Calculated properties

With PBEsol, we obtain for Na2NiAlF7 in Imma (+3.6% shear strain between [100] and [001]) a ⟨dNN⟩ of 1.933 Å, a shortest Ni–X distance (X in the first shell) of 1.958 Å and a distance from nickel to the furthest atom in its first coordination sphere of 1.990 Å.
With PBE+D3(BJ), we obtain for orthorhombic InOBr in Pmmn (+1.5% uniaxial strain along [010]) a volume of 21.8 Å^3/atom.
Calculations on monoclinic Y2GeSnO7 in Cm with LDA yield a calculated energy band gap of 3.14 eV.
Calculations on hexagonal LiAgLa in P-6m2 with PET-OMat-S (machine-learned potential) (remark: without LO-TO splitting) yield a highest phonon wavenumber at q = 0 (without LO–TO splitting) of 324 cm⁻¹.
Calculations on Mg3ZnS4 in C2/m (+1.2% biaxial strain in the (010) plane) with HSE06@PBE yield a calculated lowest direct bandgap of 2.952 eV.
With PET-OMat-S (machine-learned potential), we obtain for orthorhombic AlMo in Cmmm a lowest optical-branch frequency at the BZ center (negative for an imaginary mode) of 64.11 cm⁻¹.
With GLLB-SC, we obtain for trigonal ordered Sn0.5Si0.5C in P3m1 (on the lattice of PbSiC2) a me* of 0.34 m0.
With PBE, we obtain for CuPt-ordered InP0.5As0.5 (+1% biaxial strain in the (0001) plane) (remark: without LO-TO splitting) a highest phonon wavenumber at q = 0 (without LO–TO splitting) of 285 cm⁻¹.
Calculations on hexagonal NbVC2 in P-6m2 with WC yield a density of states N(E) averaged over approximately EF ± 0.2 eV of 0.822 states/eV per atom, an average Fermi velocity of 2.824 10⁵ m/s, a spin polarization ratio near the Fermi energy of 1.59 % and a maximum atom-resolved spin moment of 0.423 μB.
Calculations on tetragonal ZrHfSr2O6 in P4/mmm (at 8 GPa) with PBE0@PBE yield a calculated energy band gap of 6.16 eV.
Calculations on rock-salt NbC in Fm-3m with MEAM (force field) yield a volume of 11.9 Å^3/atom. Measurements on it find a volume of 11.16 Å³/atom (diffraction).
With PBEsol, we obtain for cubic ZrSrO3 in Pm-3m (at 5 GPa) a me* of 0.46 m0.
With MACE-MPA-0 (machine-learned potential), we obtain for orthorhombic ordered Ta0.4Nb0.6N in Immm a volume of 11.1 Å^3/atom.
With WC, we obtain for tetragonal ordered In0.5Al0.5P in P-4m2 (+2% biaxial strain in the (001) plane) a calculated lowest direct bandgap of 1.287 eV. In the lab, In0.5Al0.5P (zincblende random alloy, F-43m) shows a smallest direct gap of 2.6 eV (film, low-temperature optical absorption).
With r²SCAN+rVV10, we obtain for LuBaPI2 in P-6m2 (at 6 GPa) a mh* (harmonic average over directions) of 0.243 m0.
With LDA, we obtain for MoSeTe in R3m (+1.2% biaxial strain in the (0001) plane) a lowest optical-branch frequency at the BZ center (negative for an imaginary mode) of 140.4 cm⁻¹.
Calculations on TiHfCN in P4/mmm (+1.6% uniaxial strain along [001]) with PBE yield a volume of 11.3 Å^3/atom.
Calculations on a free-standing 2D crystal of MoTe2 (+3% biaxial strain in its plane) with BLYP yield a calculated energy band gap of 0.00 eV.
Calculations on tetragonal NbSiAs in P4/nmm with PET-OMAD-S (machine-learned potential) yield a volume of 15.9 Å^3/atom. When NbSiAs (P4/nmm) is measured, the volume is 16.04 Å³/atom (diffraction).
With LDA, we obtain for monoclinic InScSi2O7 in C2/m (remark: doubtful: it includes the strain energy of another functional's geometry) an energy relative to the C2 ordering of -2.161 meV/atom.
With r²SCAN+rVV10, we obtain for NaLi2Sc3N3Cl3 in Cm (+1.2% biaxial strain in the (010) plane) a volume of 15.0 Å^3/atom.
With PBE+D3(BJ), we obtain for Ga3PAs2 in Cm (remark: doubtful: it includes the strain energy of another functional's geometry) a total energy with respect to the Cm configuration with 44% unlike-atom pairs of 0.817 meV/atom.
With PET-OMat-S (machine-learned potential), we obtain for monoclinic Al5Co in P2/m (-1% biaxial strain in the (001) plane) a volume of 14.5 Å^3/atom.
Calculations on trigonal ordered Hf0.75Ti0.25S2 in P-3m1 with rVV10 yield a calculated lowest direct bandgap of 0.440 eV.
With PBE, we obtain for tetragonal ordered HgSe0.5Te0.5 in P-4m2 (on the lattice of Cd2SeTe) (remark: without LO-TO splitting) a highest phonon wavenumber at q = 0 (without LO–TO splitting) of 142 cm⁻¹.
Calculations on NaCl-type BiSc with PBE yield a density of states N(E) averaged over approximately EF ± 0.2 eV of 0.198 states/eV per atom, an average Fermi velocity of 6.037 10⁵ m/s, a Hill shear modulus of 31.03 GPa, a Young's modulus (Voigt–Reuss–Hill average) of 79.22 GPa, a c11 of 133.4 GPa and a c12 of 21.94 GPa.
Calculations on rhombohedral Si7C3 in R3m with BLYP yield a lowest optical-branch frequency at the BZ center (negative for an imaginary mode) of 103.6 cm⁻¹.
With PBEsol, we obtain for Hf2TiVO8 in Cm a volume of 12.9 Å^3/atom.
With r2SCAN, we obtain for Pb7S6Se in C2/m (+1% uniaxial strain along [001]) an a-axis lattice constant of 18.48 Å, a unit cell dimension b of 4.231 Å, a c-axis lattice parameter of 10.50 Å, a mass per unit volume of 7.527 g/cm3, a ⟨dNN⟩ of 2.989 Å and a shortest Pb–X distance (X in the first shell) of 2.982 Å.
Calculations on monoclinic In2Cu3ScO6 in C2/m (-2.25% uniaxial strain along [100], other dimensions held) with PBE yield a σ (uniaxial, tension positive) of -7.178 GPa.
Calculations on tetragonal ZrO2 (+0.5% uniaxial strain along [110]) with PBE yield a strain energy Es of 0.339 meV/atom and a σ (uniaxial, tension positive) of 1.917 GPa.
With PET-OMAD-S+D3(BJ) (machine-learned potential), we obtain for Al4Se3S in P3m1 a lowest optical-branch frequency at the BZ center (negative for an imaginary mode) of 30.69 cm⁻¹.